Calculated properties

Zn₂SSe (P3m1)
functional: PBE+D4
remark: doubtful: it includes the strain energy of another functional's geometry
formation enthalpy: -0.80 eV/atom

CdI2-type HfSe₂, 2D form, 1 layer
functional: WC
calculated Eg (direct): 1.419 eV
observed: bulk HfSe2 (1T, P-3m1): smallest direct gap = 2.02 eV (reflectivity)

(010) ScCu₃In₂O₆ surface (C2/m), 4.9 Å film
functional: r2SCAN+rVV10
surface energy: 1.29 J/m2

MgSn5O6 (Cm), sheet, 1 layer
functional: DFT-LDA
remark: doubtful
electron affinity χ: 3.02 eV